DFT results

Formula  Symmetry  Method  Volume per atom [Å3/atom]  experiment
Rb2Mn3SnAs4  C222, orthorhombic  r2SCAN+rVV10  25.7  -
YPtZn2  Pmma, orthorhombic  r2SCAN meta-GGA  17.7  -
Cr2MnSi6  Immm  DFT (PBE)  11.9  -
Zr2Co  I4/mcm, tetragonal  DFT (PBE)  18.4  volume 18.62 Å³/atom (diffraction)